Simulation summary

Calculations on cubic perovskite BaTiO3 with BEEF-vdW, with its ensemble's spread yield a formation energy from the elements of -3.14 eV/atom. Experimentally, BaTiO3 (P4mm) has a formation enthalpy of -1659.8 kJ/mol (298 K).
Calculations on orthorhombic GeS2 (Fdd2) with rev-vdW-DF2 yield an a-axis lattice constant of 11.835 Å, a b of 22.638 Å and a unit-cell edge length c of 6.865 Å. Experiment gives it a = 11.66, b = 22.34, c = 6.86 Å (diffraction, on the paper's own axes).
Calculations on K3CdB5O10 (P21/c) with LAK yield a formation energy from the elements of -2.42 eV/atom.
With DFT-LDA, we obtain for CdCr2S4 thiospinel a V/N of 17.9 Å3/atom. In the lab, it shows a volume of 19.05 Å³/atom (diffraction).
With SCAN, we obtain for titanite-type CaSi2O5 a formation energy from the elements of -3.14 eV/atom. In the lab, CaSi2O5 (P-1) shows a formation enthalpy of -2483 kJ/mol (by high-temperature oxide melt calorimetry).
Calculations on trigonal Fe1 Mo2 O8 Rb1 (P-3m1) with vdW-DF-cx yield a theoretical band gap E_g of 1.11 eV.
With r²SCAN0, we obtain for Aurivillius-phase SrBi2Nb2O9 (Cmc2_1) a formation energy from the elements of -2.48 eV/atom.
Calculations on Ba2TiO4 (P21/c) with revPBE+D3 yield a formation energy from the elements of -3.00 eV/atom. Experiment gives it a formation enthalpy of -2243 kJ/mol.
With MS2, we obtain for TiFe (Pm-3m) a bulk modulus K of 205 GPa.
With r²SCAN+rVV10, we obtain for skutterudite CeRu4P12 a V/N of 15.3 Å3/atom.
With revPBE, we obtain for mullite-type BiMn2O5 a shear modulus of a randomly oriented polycrystal of 63.2 GPa, an isotropic Young's modulus of 161 GPa, an isotropic Poisson's ratio of 0.270, an elastic constant C11 of 131 GPa, an elastic constant C12 of 87.8 GPa and an elastic constant C13 of 60.4 GPa.
Calculations on hexagonal B2 Nd3 Ni13 (P6/mmm) with vdW-DF2 (remark: 4f moments left out) yield a net magnetic moment μ of 0.07 μB/atom. Measurements on B2 Nd3 Ni13 (phase not stated) find a saturation moment per atom of 0.381 μB (4.2 K, at 9 T).
With PBE0, we obtain for hexagonal close-packed Re a V/N of 14.6 Å3/atom. Measurements on Re (P63/mmc) find a volume of 14.71 Å³/atom (diffraction).
Calculations on monoclinic Au1 I1 Te1 (P2_1/c) (on the r2SCAN+rVV10 structure) with G0W0@r²SCAN yield a theoretical minimum direct energy gap of 1.63 eV. In experiments on it, the optical gap is 0.9 eV (approximate value, spectral reflectance).
Calculations on zinc-blende GaP with revPBE yield a longitudinal sound speed of 5.96 km/s, a shear wave velocity of 3.57 km/s and a Debye characteristic temperature of 422 K. Measurements on it find a longitudinal speed of sound of 6.32 km/s (298 K), a transverse speed of sound of 3.75 km/s and a Debye temperature of 460 K (zincblende, 300 K).
With optB86b-vdW, we obtain for rhombohedral BiFeO3 (R3c) a shear modulus of a randomly oriented polycrystal of 38.6 GPa, an isotropic Young's modulus of 104 GPa, an isotropic Poisson's ratio of 0.349, an elastic constant C11 of 220 GPa, an elastic constant C12 of 130 GPa and an elastic constant C13 of 59.7 GPa. In experiments on it, the C11 is 215 GPa (by acoustic pump-probe spectroscopy, on a single crystal).
With LAK, we obtain for half-Heusler TiCoSb a net magnetic moment μ of 0.00 μB/atom.
Calculations on spinel Sn3N4 with HSE yield a theoretical band gap E_g of 1.79 eV. When it is measured, the band gap is 1.6 eV (γ, spinel, direct, approximate).
Calculations on orthorhombic NiSi (Pnma) with optB86b-vdW yield a V/N of 12.1 Å3/atom. When it is measured, the volume is 12.09 Å³/atom (diffraction).
Calculations on bismuthinite (Bi2S3) with HSE06+D3 yield a formation energy from the elements of -0.43 eV/atom. Experiment gives it a formation enthalpy of -143.1 kJ/mol (298 K, tabulated standard enthalpy of formation).
With r²SCAN, we obtain for diamond-cubic Ge (Fd-3m) (remark: from a repeat of the vibrations alone; the same as without the splitting, since it has no polar mode) a highest Γ phonon frequency (with NAC) of 298 cm⁻¹. In experiments on Ge (Fd-3m), the zone-centre LO phonon is 301 cm⁻¹ (300 K).
Calculations on B2 YMg (Pm-3m) with r²SCAN+rVV10 yield an elastic constant C33 of 59.9 GPa, an elastic constant C44 of 44.5 GPa and an elastic constant C66 of 44.5 GPa. Experimentally, YMg (Pm-3m) has a C44 of 39 GPa.
With AM05, we obtain for spinel CdCr2Se4 a shear modulus of a randomly oriented polycrystal of 26.0 GPa, an isotropic Young's modulus of 69.6 GPa, an isotropic Poisson's ratio of 0.339, an elastic constant C11 of 95.7 GPa, an elastic constant C12 of 60.1 GPa and an elastic constant C13 of 60.1 GPa.
Calculations on ScNi2 (Fd-3m) with optB86b-vdW yield a formation energy from the elements of -0.55 eV/atom. As measured, it has a formation enthalpy of -129 kJ/mol (give or take 0.024, by direct synthesis calorimetry).
With CAM-B3LYP, we obtain for chalcopyrite AgAlS2 (on the r2SCAN structure) a theoretical minimum direct energy gap of 6.03 eV. In the lab, it shows a band gap of 3.13 eV (single crystal, room-temperature gap).
Calculations on tetragonal V5Si3 with SCAN yield an a-axis lattice constant of 9.349 Å and a unit-cell edge length c of 4.702 Å. Experiment gives V5Si3 (I4/mcm) a = 9.428, c = 4.755 Å (tetragonal).
Calculations on chalcopyrite AgAlSe2 (I-42d) with vdW-DF2 yield a V/N of 27.3 Å3/atom. When it is measured, the volume is 23.83 Å³/atom (diffraction).
With HSE06+D3, we obtain for RbPb2Br5 (I4/mcm) a V/N of 30.9 Å3/atom. Experiment gives RbPb2Br5 (I4/mcm) a volume of 32.05 Å³/atom (diffraction).
With revPBE, we obtain for osbornite (TiN) a V/N of 9.7 Å3/atom. In experiments on it, the volume is 9.49 Å³/atom (diffraction).
Calculations on Co3O4 (Fd-3m) with r²SCAN yield a site-resolved spin magnetic moment of Co of 2.35 μ_B. In the lab, it shows an ordered moment of 3.26 μB (spinel, powder, for Co, 4.2 K, neutron diffraction).
With PBE+D3, we obtain for hcp Er an a-axis lattice constant of 3.534 Å and a unit-cell edge length c of 5.483 Å. In the lab, it shows a = 3.559, c = 5.585 Å (hcp, 297 K).
Calculations on body-centered tetragonal NbO2 (I4_1/a) with HSEsol yield a bulk modulus K of 260 GPa. Experiment gives it a bulk modulus of 234.19 GPa (tetragonal, 296 K, isothermal, Hill average from single-crystal constants, ultrasonic pulse).